DFT results

Calculations on SrAuSi3 (I4mm) with PET-MAD-S 1.6 (machine-learned potential) (remark: without LO-TO splitting) yield a highest phonon wavenumber at q = 0 (without LO–TO splitting) of 359 cm^-1. Calculations on WSO<sub>6</sub> (P4mm) with SevenNet-0 (machine-learned potential) (remark: without LO-TO splitting) yield a highest phonon wavenumber at q = 0 (without LO–TO splitting) of 1240 cm^-1. Calculations on ZnHgS<sub>2</sub> (P3m1) (uniaxially strained by -1.6% along [0001]) with PW91 (remark: without LO-TO splitting) yield a highest phonon wavenumber at q = 0 (without LO–TO splitting) of 332 cm^-1. With DFT (PBEsol), we obtain for magnesium orthosilicate (P-3m1) (under uniaxial strain of +2% in the [0001] direction, other dimensions fixed) (remark: without LO-TO splitting) a highest phonon wavenumber at q = 0 (without LO–TO splitting) of 927 cm^-1. Measurements on unstrained Mg2SiO4 (Fd-3m) find a highest zone-centre phonon of 834 cm⁻¹ (Raman). Calculations on 2H-tin disulfide (P-3m1) ((0001) biaxial strain, ε = -0.8%) with PBE+D3(BJ) (remark: without LO-TO splitting) yield a highest phonon wavenumber at q = 0 (without LO–TO splitting) of 341 cm^-1. In the lab, unstrained SnS2 (P-3m1) shows a highest zone-centre phonon of 339 cm⁻¹ (single crystal, room-temperature far-infrared reflectivity). With DFT (PBE), we obtain for Cd<sub>4</sub>YSbO<sub>4</sub> (P4/mmm) (remark: without LO-TO splitting) a highest phonon wavenumber at q = 0 (without LO–TO splitting) of 450 cm^-1. With DFT (PBE), we obtain for SnZrPb<sub>2</sub>O<sub>6</sub> (P4mm) (remark: without LO-TO splitting) a highest phonon wavenumber at q = 0 (without LO–TO splitting) of 690 cm^-1. With MACE-MPA-0 (machine-learned potential), we obtain for Ba2BiNbO6 (P4/mmm) (remark: without LO-TO splitting) a highest phonon wavenumber at q = 0 (without LO–TO splitting) of 672 cm^-1. With optB88-vdW, we obtain for zinc-blende indium antimonide (uniaxially strained by +1% along [001]) (remark: without LO-TO splitting) a highest phonon wavenumber at q = 0 (without LO–TO splitting) of 169 cm^-1. As measured, unstrained InSb (zinc blende, F-43m) has a highest zone-centre phonon of 180 cm⁻¹ (Raman spectroscopy). Calculations on CoAl3 (Pm-3m) (+1.5% uniaxial strain along [111]) with DFT (PBEsol) (remark: without LO-TO splitting) yield a highest phonon wavenumber at q = 0 (without LO–TO splitting) of 417 cm^-1. Calculations on Al<sub>2</sub>PtCo (Fm-3m) with DFT (PBE) (remark: without LO-TO splitting) yield a highest phonon wavenumber at q = 0 (without LO–TO splitting) of 316 cm^-1. Calculations on ZnMgO<sub>2</sub> (Pmmn) ((010) biaxial strain, ε = -1%) with DFT (PBEsol) (remark: without LO-TO splitting) yield a highest phonon wavenumber at q = 0 (without LO–TO splitting) of 544 cm^-1. With PET-OMat-S+D3(BJ) (machine-learned potential), we obtain for Al<sub>2</sub>SeS (R3m) (remark: without LO-TO splitting) a highest phonon wavenumber at q = 0 (without LO–TO splitting) of 470 cm^-1. Calculations on beta-tin selenide (Cmcm) ((010) biaxial strain, ε = +1%) with DFT-LDA (remark: without LO-TO splitting) yield a highest phonon wavenumber at q = 0 (without LO–TO splitting) of 171 cm^-1. With DFT (PBE), we obtain for Cu<sub>3</sub>Ni (I4/mmm) (remark: without LO-TO splitting) a highest phonon wavenumber at q = 0 (without LO–TO splitting) of 254 cm^-1. Calculations on WNbS<sub>4</sub> (P-6m2) (+1% biaxial (0001) strain at constant perpendicular cell length) with GFN1-xTB (tight binding) (remark: without LO-TO splitting) yield a highest phonon wavenumber at q = 0 (without LO–TO splitting) of 428 cm^-1.